HSE06 run on CdTe (cadmium(II) telluride) finished: theoretical minimum direct band gap = 1.376 eV [lab value: band gap 1.5 eV (zinc blende)]
PBE run on tetragonal hafnium zirconium titanium nitride (Hf2ZrTi2N5) (space group No. 139), (001) plane strained biaxially by +1.5% finished: theoretical electronic band gap = 0.00 eV
PBEsol run on monoclinic SnGe4SeTe4 (space group No. 8) finished: mean atomic volume = 26.1 Å3/atom
PBE+D3 run on monoclinic Al4AsPSb2 (space group No. 6) finished: bulk modulus B = 63 GPa
PET-MAD-S 1.6 (machine-learned potential) run on rhombohedral LiSbS3 (space group No. 161) finished: bulk modulus B = 51 GPa
PBE0@PBE run on hexagonal ZnSe (zinc monoselenide) (space group No. 186), at the lattice parameters of ZnS finished: theoretical minimum direct band gap = 3.925 eV [lab value: unstrained ZnSe (wurtzite, P63mc): band gap 2.8 eV]
GFN1-xTB (tight binding) run on monoclinic ordered AlP0.25As0.75 (space group No. 8) finished: mean atomic volume = 21.5 Å3/atom
LDA run on SnGeS4 (space group P-3m1) finished: electron effective mass m* = 0.35 m_e
LDA run on orthorhombic ordered W0.25Mo0.75S2 (space group No. 25) (remark: doubtful: it includes the strain energy of another functional's geometry) finished: E_form = -1.17 eV atom⁻¹
TPSS run on monoclinic ordered Ga0.25Al0.75N (space group No. 9) finished: hole conductivity effective mass (directional harmonic mean) = 0.585 m_e
PBE run on CdZnO2 (space group R3m), +3% uniaxial strain along [0001], other dimensions held (remark: without LO-TO splitting) finished: maximum zone-center phonon frequency (no LO-TO splitting) = 487 1/cm
HSE06@PBE run on orthorhombic ordered Mg0.5Zn0.5O (space group No. 31), -3% axial strain in the [010] direction finished: theoretical minimum direct band gap = 3.586 eV [lab value: Mg0.5Zn0.5O (alloy, P63mc): band gap 4.5 eV (film)]
PET-MAD-S 1.6 (machine-learned potential) run on tetragonal YInSiMoS8 (space group No. 119) finished: elastic stiffness constant C11 = 64.94 GPa, elastic stiffness constant C12 = 28.39 GPa, elastic stiffness constant C13 = 47.32 GPa, elastic stiffness constant C33 = 136.9 GPa, elastic stiffness constant C44 = -15.33 GPa
PBEsol run on orthorhombic Fe-Pt-Ni compound Fe2PtNi (space group No. 47), (010) plane strained biaxially by +4.5% finished: unit-cell edge length a = 2.727 Å, b = 3.429 Å, cell length c = 5.380 Å, mass density = 12.07 g cm⁻³, nearest-neighbor distance averaged over all atoms = 2.510 Å, min. Pt–1NN distance = 2.635 Å
PBE run on Ge3Si3N8 (space group Imm2), -1% biaxial strain in the (001) plane (remark: doubtful) finished: hole conductivity effective mass (directional harmonic mean) = 0.779 m_e
PBEsol run on Zr2Nb3CN4 (space group Immm) finished: mean density of states in a window of roughly ±0.2 eV centred on E_F = 0.403 states/eV per atom
PBEsol run on tetragonal strontium calcium hafnium oxide (SrCaHf2O6) (space group No. 123) (remark: doubtful: it includes the strain energy of another functional's geometry) finished: E_form = -3.47 eV atom⁻¹
LDA run on trigonal Mg6SeSTe4 (space group No. 143) finished: mean atomic volume = 29.2 Å3/atom
SevenNet-l3i5+D3(BJ) (machine-learned potential) run on trigonal copper gallium aluminum oxide (Cu2GaAlO4) (space group No. 164) (remark: without LO-TO splitting) finished: maximum zone-center phonon frequency (no LO-TO splitting) = 783 1/cm
PET-OMat-S+D3(BJ) (machine-learned potential) run on rhombohedral Al2NP (space group No. 160), -2.25% axial strain in the [0001] direction (remark: without LO-TO splitting) finished: maximum zone-center phonon frequency (no LO-TO splitting) = 669 1/cm
rSCAN run on trigonal HfSeTe (space group No. 156) (remark: doubtful: it includes the strain energy of another functional's geometry) finished: E_form = -1.25 eV atom⁻¹
r2SCAN run on CdSb-type zinc monoantimonide, +1% axial strain in the [100] direction finished: elastic strain energy = 0.611 meV/atom, uniaxial normal stress (compression negative) = 0.790 GPa
PBE run on BiSb3Pb4O14 (space group R-3m) finished: theoretical minimum direct band gap = 1.300 eV
GFN1-xTB (tight binding) run on orthorhombic cobalt nickel silicide (Co3NiSi8) (space group No. 47) finished: mean atomic volume = 13.9 Å3/atom